DFT results

Crystal  Space group  Case  Method  Remark  Result  expt.
rock-salt NaCl  Fm-3m  -  PBE+SOC  -  cell volume per atom 23.3 Å3/atom  volume = 21.99 Å³/atom (293 K, diffraction)
Sn2Si4CGe5  P1  -  PET-OMAD-S (machine-learned potential)  without LO-TO splitting  highest phonon wavenumber at q = 0 (without LO–TO splitting) 697 1/cm  -
CaYCo4O7  C2  -  DFT-r2SCAN  -  calculated k-mesh bandgap (can be wider than the actual bandgap, values under 0.1 eV given as 0) 0.00 eV  -
Ti3HfGe2Si6  P2  at 12 GPa  DFT-PBE  -  cell volume per atom 14.1 Å3/atom  -
Hf2SrBaO6  Fm-3m  -1.2% biaxial strain parallel to (001)  DFT-r2SCAN  doubtful  energy relative to the unstrained structure 5.540 meV/atom  -
InRh4Fe3  Pmmm  -  DFT-r2SCAN  -  calculated band-gap energy 0.00 eV  -
HfTiV2O8  C222  -1% biaxial strain in the (010) plane  DFT-PBEsol  -  lattice parameter a 5.296 angstrom; cell length b 9.853 angstrom; lattice parameter c 5.302 angstrom; ρ_calc 5.477 g cm⁻³; average nearest-neighbor distance 1.904 angstrom; shortest center-to-vertex distance in the Hf coordination polyhedron 2.005 angstrom  -
NbTaC2  P4/mmm  +1.5% biaxial strain parallel to (110)  DFT-PBEsol  -  cell volume per atom 11.2 Å3/atom  -
CrWRuN3  P3m1  -  DFT-r2SCAN  -  average nearest-neighbor distance at the 6-coordinate Ru site 2.325 angstrom  -
SnSiO4  Imm2  -  MACE-MPA-0+D3(BJ) (machine-learned potential)  -  cell volume per atom 20.5 Å3/atom  -
cubic perovskite MnTlF3  -  ε_[001] = +0.75%, uniaxial  r²SCANh  -  total magnetic moment per atom 0.00 μB/atom  -
Cu2Ag2PF  P4mm  at 10 GPa  DFT-r2SCAN  -  cell volume per atom 13.6 Å3/atom  -
VMn2BiO7  Cm  -1% biaxial strain parallel to (001)  PBE+U  -  maximum spin magnetic moment on a single atom 3.840 Bohr magnetons  -
Ga8P7Sb  Cm  -  PBE+D3(BJ)  -  orientationally averaged effective hole mass (harmonic average) 0.197 m_0  -
ZrP2  Pnma  -  DFT-PBEsol  -  longest P bond length in the first coordination shell 2.788 angstrom  -
NbP  P-6m2  -  DFT-r2SCAN  -  cell volume per atom 16.0 Å3/atom  -
Zn7CdS8  P3m1  [0001]–[1-100] shear strain: +3.6%  DFT-PBE  -  calculated smallest valence-to-conduction band gap at the same k-point 1.560 eV  -
tolbachite (CuCl2)  -  [100]–[010] shear strain: +4.5%  rev-vdW-DF2  -  maximum spin magnetic moment on a single atom 0.475 Bohr magnetons; energy relative to the unstrained structure 1.383 meV/atom; shear stress component 0.444 GPa  CuCl2 (C2/m): ordered moment = 0.5 μB (for Cu, at 2 K, by neutron diffraction, on a powder)
Ag  Fm-3m  -  rSCAN  -  N(E) within ~0.4 eV of EF 0.260 states/eV per atom  -
Nb4TaCN4  Amm2  at 8 GPa  PET-OMat-S (machine-learned potential)  -  cell volume per atom 10.9 Å3/atom  -
AlTlNi2  P4/mmm  -  DFT (LDA)  -  N(E) within ~0.2 eV of EF 0.447 states/eV per atom; mean Fermi speed 6.754 10⁵ m/s  -
BiSbS2  P3m1  +1.2% biaxial strain parallel to (0001)  PBE+D3(BJ)  -  relative change in the (0001) interplanar spacing -1.450 %  -
buetschliite (CaK2C2O6)  -  -0.5% biaxial strain parallel to (0001)  DFT-PBE  -  cell volume per atom 14.4 Å3/atom  unstrained CaK2C2O6 (R-3m): volume = 13.76 Å³/atom (diffraction)
InAlN2  P3m1  -  DFT-HSE06  -  calculated band-gap energy 1.98 eV  Al0.5In0.5N (alloy, wurtzite, P63mc): optical gap = 2.56 eV (film, sputtered on sapphire, degenerate n-type 10^20-10^21 cm-3, Burstein-Moss shifted)
Sn2Ti2S7Se  P3m1  ε_[1-100] = -0.8%, uniaxial  PBE+D3(BJ)  -  lattice parameter a 3.520 angstrom; lattice parameter c 23.21 angstrom; ρ_calc 4.222 g cm⁻³; average nearest-neighbor distance 2.498 angstrom; shortest center-to-vertex distance in the Ti coordination polyhedron 2.414 angstrom; longest Ti bond length in the first coordination shell 2.593 angstrom  -
ZnCoOS  P3m1  -2.4% biaxial strain parallel to (0001)  MACE-MPA-0 (machine-learned potential)  -  cell volume per atom 15.5 Å3/atom  -
HgCd2Te3  C222  +3% equibiaxial strain in (001), other strain components zero  PET-OMAD-S (machine-learned potential)  -  energy relative to the unstrained structure 15.27 meV/atom; mean biaxial stress (tension positive) 2.231 GPa  -
PbSnSi2Ge4  I-4  -  DFT-PBEsol  -  enthalpy of formation 0.11 eV per atom  -
Ru3MoHf2Si3  Amm2  -  PET-OMAD-S (machine-learned potential)  -  lowest optical phonon frequency at Γ (imaginary shown as negative) 97.71 1/cm  -
In2GaP3  Imm2  -  DFT (LDA)  -  enthalpy of formation -0.28 eV per atom  -
Ga3InSe2S2  P3m1  at 1.5 GPa  HSE06@PBE  -  calculated smallest valence-to-conduction band gap at the same k-point 1.734 eV  -
PdCo3B2  Fmm2  ε_[001] = -3%, uniaxial  PET-OMat-S (machine-learned potential)  -  energy relative to the unstrained structure 7.857 meV/atom; uniaxial stress (tension positive) -8.995 GPa  -